First-principles data

* Pb4ZnS4Se (No. 160): DFT (r2SCAN) conduction-band effective mass 0.90 m_e
* Rb2NaAgTiS4 (C222), on the lattice of Rb2NaAgTiSe4: DFT (r2SCAN) (remark: without LO-TO splitting) highest phonon wavenumber at q = 0 (without LO–TO splitting) 410 cm^-1
* TiN (R3m): DFT (r2SCAN) volume per atom 10 Å^3/atom [measured: TiN (Fm-3m): volume = 9.49 Å³/atom (diffraction)]
* Y2SbTe (R-3m): DFT-LDA electronic DOS in a window of about ±0.2 eV centered on the Fermi energy 0.384 states/eV per atom, Fermi velocity averaged over the Fermi surface 6.970 10⁵ m/s
* BaSrHf3O8 (No. 8): HLE17 (remark: doubtful) hole conductivity effective mass (directional harmonic mean) 4.333 m_e
* YLu3Ni4Sb4 (No. 215): DFT (r2SCAN) conduction-band effective mass 0.71 m_e
* MgRuPdIn (F-43m), -1.6% biaxial strain in the (111) plane: DFT (r2SCAN) a-axis lattice constant 6.301 angstrom, ρ_calc 9.206 g/cc, average distance from each atom to its closest neighbor 2.710 angstrom, shortest center-to-vertex distance in the In coordination polyhedron 2.715 angstrom, distance from indium to the furthest atom in its first coordination sphere 2.770 angstrom, relative change in the (111) interplanar spacing 1.085 %
* Sc2Y (No. 191): vdW-DF-cx basal-plane resistivity scaling figure of merit (ρ_0λ) 11.31 10⁻¹⁶ Ω m², product of resistivity and electron mean free path along the c direction 9.051 10⁻¹⁶ Ω m²
* CsRbH2S2 (Pm), +1.5% biaxial strain in the (100) plane, other dimensions held: hybrid DFT (HSE06) lowest zone-centre optic mode frequency (negative when imaginary) 33.09 cm^-1
* Pd10ZnCd (C2/m): DFT (PBEsol) volume per atom 15 Å^3/atom
* rhombohedral Ba2BiTaO6, +2% (10-10) biaxial strain: DFT (r2SCAN) (remark: without LO-TO splitting) highest phonon wavenumber at q = 0 (without LO–TO splitting) 758 cm^-1
* CsKIn2Pb2 (No. 99): DFT (r2SCAN) a-axis lattice constant 4.980 angstrom, c lattice constant 9.306 angstrom, ρ_calc 5.872 g/cc, average distance from each atom to its closest neighbor 3.314 angstrom, shortest center-to-vertex distance in the In coordination polyhedron 3.103 angstrom, distance from indium to the furthest atom in its first coordination sphere 3.132 angstrom
* IrCo3GeSi3 (No. 146): DFT (PBEsol) volume per atom 12 Å^3/atom
* Ti3Ir2CoAl3 (P-62m): DFT (PBEsol) elastic tensor component C13 134.6 GPa, elastic tensor component C33 226.4 GPa, elastic tensor component C44 91.48 GPa, largest on-site spin moment 0.321 μB, Poisson's ratio (Voigt–Reuss–Hill average) 0.317, polycrystalline longitudinal sound velocity 5.771 km s⁻¹
* Al2Si2S3O3 (P1): hybrid DFT (HSE06) highest Γ-point phonon frequency of the simulation cell 878.5 cm^-1
* ZnInAlSeS3 (No. 1): DFT (PBEsol) static k value 9